[PBEsol] LaRhAs in I41md: electronic density of states near the Fermi level (within about 0.4 eV) = 0.583 states/eV per atom
[LDA] MnO2, (100) film, about 9 Å thick, with Se for the outermost O: spin polarisation near the Fermi level = -19.63 %, maximum local spin moment = 2.290 Bohr magnetons
[PBE] Sb3Ga3Se6TeS2, sheet (remark: doubtful: it includes the strain energy of another functional's geometry): alloy formation energy referenced to the corresponding SbGaSe2Te and SbGaSe2S sheets = -4.448 meV per atom
[PBEsol] TiTaRu2 in P4/mmm, (110) surface, 6.5 Å film: electron work function = 4.69 eV
[rev-vdW-DF2] orthorhombic germanium monoselenide: lattice constant a = 11.12 Å, b-axis length = 3.902 Å, unit-cell edge length c = 4.361 Å, ρ = 5.324 g/cm^3, average distance from each atom to its closest neighbor = 2.577 Å, mean layer spacing = 5.558 Å; vs experiment: a = 10.84 Å (orthorhombic layered alpha phase, powder, Pnma setting, X-ray diffraction reference card, on the paper's own axes), density = 5.529 g/cm³ (orthorhombic)
[rev-vdW-DF2] Sn3V2O8 in C2, sheet, 1 layer: IP = 5.79 eV
[PBE] Ga2Al2As3Sb in R3m, V_Al^0 (next to 1 As and 3 Sb), 32-atom host supercell, chemical potentials taken from the elemental phases (remark: doubtful): formation energy E_f = 1.99 eV
[LDA] HfSnSe4 in P2/m, 2D form, N = 2 layers: electron work function = 6.16 eV
[RPBE] InAl2P3, (010) slab, ≈12-Å-thick layer, film plane {110} in the underlying cubic frame: IP = 5.64 eV
[HSE06@PBE] In2SeS in Cm, S_Se^0 (site 2 of 3), 36 atoms/cell: theoretical widest gap in the density of states around EF = 1.087 eV, theoretical gap between the highest occupied and lowest unoccupied levels = 1.087 eV
[PBE] Mn in Fm-3m, (110) surface, 12.4 Å film (remark: doubtful): electronic density of states near the Fermi level (within about 0.2 eV) = 1.512 states/eV per atom
[MACE-MPA-0 (machine-learned potential)] TiSiC2 in P3m1, V_Si^0 (site 3 of 4), 48-atom host supercell, chemical potentials taken from the elemental phases: formation energy E_f = 5.19 eV
[revPBE] MoP (molybdenum phosphide) in P63/mmc, (10-10) surface, film thickness 8.3 Å: electron work function = 4.85 eV
[PBE+D3] Sn2Si3CGe4 in Imm2: formation energy per atom = 0.33 eV atom⁻¹
[PBE] Cu4TiS4 in I-42m, (001) surface, 16.0 Å film: electron affinity χ = 4.60 eV
[r²SCAN] LaNi2SnSi(1 0 0) surface in I4mm, film thickness 6.4 Å: electron work function = 3.59 eV
[PBEsol] AlAs (aluminum arsenide), (10-10) slab, thickness of about 14 Å, with substitution of the outermost As by Sb: IP = 4.49 eV
[PBEsol] TaW in Cmme, (110) surface, 9.2 Å film: surface energy σ = 3.43 J m⁻²
[r²SCAN] ZrSnS2Se2 in Pm, 2D form, thickness 1 layer (remark: doubtful: it includes the strain energy of another functional's geometry): formation energy per atom = -1.01 eV atom⁻¹
[rev-vdW-DF2] Nb3WS3Se4Te in Cm: electronic density of states near the Fermi level (within about 0.4 eV) = 0.613 states/eV per atom, enthalpy of mixing ΔH_mix from the Cm end members W4S3Se4Te and Nb4S3Se4Te = -2.065 meV per atom
[r²SCAN] HfZr2TiO8 in Fmm2, Cl_O (4-fold site), 1/16 substitution: substitutional energy = 4.15 eV
[LDA] VOCl (vanadium(III) oxide chloride), Se_Cl in a sheet, doped with 12.5% selenium: electronic density of states near the Fermi level (within about 0.4 eV) = 0.744 states/eV per atom, spin polarisation near the Fermi level = 86.28 %, net spin magnetisation per cell = 14.96 Bohr magnetons, maximum local spin moment = 1.851 Bohr magnetons
[PBEsol] V12SnGeSi2 in Fm-3: mean atomic volume = 13.3 Å^3/atom
[revTPSS] Al5PAs3Sb(11-20) surface in R3m, film thickness 4.0 Å (remark: doubtful: it includes the strain energy of another functional's geometry): surface energy σ = 0.57 J m⁻²